Formula	Symmetry	System	Theory	Remark	Result	experimental value
α-cristobalite SiO₂	No. 92	+2.25% shear strain between [001] and [100]	HSE	-	calculated smallest direct gap 7.395 eV; hole mass (harmonic mean over directions) 1.661 m_e; energy relative to the unstrained cell 1.835 meV/atom; shear stress 1.770 GPa	unstrained SiO2 (P42/mnm): optical gap = 8.75 eV (single crystal, 290 K, optical absorption threshold)
ordered Au₂Cd₀.₅Hg₀.₅Br₄	No. 38	-	ωB97X	-	calculated smallest direct gap 7.067 eV; median energy of the optical transitions 12.27 eV	-
Ga₂Cd₂O₅	No. 160	-	MACE-MPA-0 (machine-learned potential)	-	elastic constant C44 22.92 GPa; Poisson's ratio (Hill average) 0.415; longitudinal speed of sound in a polycrystal 5.037 km/s; transverse speed of sound in a polycrystal 1.916 km/s; elastic Debye temperature 274.2 K	-
NbS₂	No. 166	+3% uniaxial strain along [1-100]	rVV10	-	calculated band gap 0.00 eV	unstrained NbS2 (phase not stated): band gap = 0 eV (a metal, no gap)
C₁₇H₂₂O₅S	No. 1	at 6 GPa	r2SCAN+D3(BJ)	doubtful: the cell isn't fully relaxed	mean electron effective mass 8.71 m_e	-
Al₂GaSc₃N₆	No. 8	-1.6% uniaxial strain along [001]	GGA-PBEsol	-	hole mass (harmonic mean over directions) 0.560 m_e; energy relative to the unstrained cell 2.458 meV/atom; uniaxial stress, positive in tension -3.924 GPa	-
Ga₂Ca	No. 166	-	GGA-PBEsol	-	formation energy -0.21 eV/atom	Ga2Ca (P63/mmc): formation enthalpy = -116 kJ/mol, or -0.402 eV per atom (give or take 0.05, at 298 K, by liquid-gallium solution calorimetry)
CO₂	No. 136	at 4 GPa	evGW0@PBEsol	-	calculated smallest direct gap 11.47 eV	-
Cs₃H₂F	No. 139	-	r²SCAN	-	formation energy -1.13 eV/atom	-
Hg₂Mn₃MgTe₆	No. 5	-	HSE	-	formation energy -0.62 eV/atom	-
Mn₂GeSe₄	No. 121	-2.4% uniaxial strain along [001], other dimensions held	HSE12s	-	net magnetic moment 0.00 μB/atom	-
V₂Sr₃O₈	No. 5	-0.8% biaxial strain in the (001) plane	GGA-PBEsol	-	energy relative to the unstrained cell 0.913 meV/atom; mean in-plane stress, positive in tension -1.080 GPa	-